Calculated properties

With HSE06, we obtain for monoclinic Cd3HgS3Te [No. 8] a calculated band gap of 0.93 eV. With HSE06, we obtain for tetragonal Ag2AlBSe4 [No. 82] a calculated band gap of 2.39 eV. With LDA, we obtain for rhombohedral Ti2Ni2GeSi [No. 160] (keeping the Ti2Pt2GeSi lattice) a calculated band gap of 0.56 eV. Calculations on tetragonal Zr2SiPTe2 [No. 115] with rVV10 yield a calculated band gap of 0.00 eV. Calculations on NiAs-type niobium monosulfide (+2% uniaxial deformation along [1-100]) with HISS yield a calculated band gap of 0.00 eV. Calculations on orthorhombic Fe2InPb [No. 44] with PBEsol+DMFT yield a calculated band gap of 0.00 eV. Calculations on 4H-tin disulfide [No. 186] (sheared by +2.25% between the [1-100] and [11-20] axes) with HSE06+D3 yield a calculated band gap of 2.18 eV. In experiments on unstrained SnS2 (4-layer polytype, P63mc), the band gap is 2.22 eV (optical absorption). Calculations on cubic TiCu3 [No. 225] with r²SCAN+SOC yield a calculated band gap of 0.00 eV. With optB86b-vdW, we obtain for tetragonal ZrVSb [No. 139] a calculated band gap of 0.00 eV. With DD-RSH-CAM, we obtain for monoclinic In2AlGaTe4 [No. 8] a calculated band gap of 0.94 eV. Calculations on tetragonal Rb2CaF4 [No. 139] with PBE0 yield a calculated band gap of 8.73 eV. Calculations on rhombohedral Ga3AlBP5 [No. 160] (-2.25% [11-20] uniaxial strain, lateral dimensions fixed) with TM yield a calculated band gap of 0.83 eV. With PBE0, we obtain for orthorhombic Li2SOH2 [No. 31] a calculated band gap of 5.28 eV. Calculations on orthorhombic SnGeSeTe [No. 26] with HSE06 yield a calculated band gap of 0.91 eV. Calculations on rhombohedral LiRuBi2O6 [No. 146] with HSE06 (remark: not the ground state; doubtful) yield a calculated band gap of 1.60 eV. Calculations on hexagonal Ti4InC2Se [No. 187] with PBEsol yield a calculated band gap of 0.00 eV. Calculations on monoclinic BaPd2Sn2 [No. 12] (+2.4% uniaxial deformation along [100]) with r²SCAN+SOC yield a calculated band gap of 0.00 eV. Calculations on MgMn2Au2Sn [Imm2] with AM05 (remark: not the ground state) yield a calculated band gap of 0.00 eV. With PBEsol, we obtain for rhombohedral In7PAs4Sb2 [No. 160] a calculated band gap of 0.00 eV. With r²SCAN+D3(BJ)-ATM, we obtain for orthorhombic TiRhPdCu [No. 47] a calculated band gap of 0.00 eV. Calculations on tetragonal ZrHf2CuN [No. 123] with HSE06 yield a calculated band gap of 0.00 eV. Calculations on tetragonal Rb4OBr2 [No. 139] with DD-RSH-CAM yield a calculated band gap of 3.63 eV. With HSE06, we obtain for orthorhombic TaWTi [No. 38] (keeping the TaWMo lattice) a calculated band gap of 0.00 eV. Calculations on trigonal In3Sb2 [No. 164] with r2SCAN yield a calculated band gap of 0.00 eV.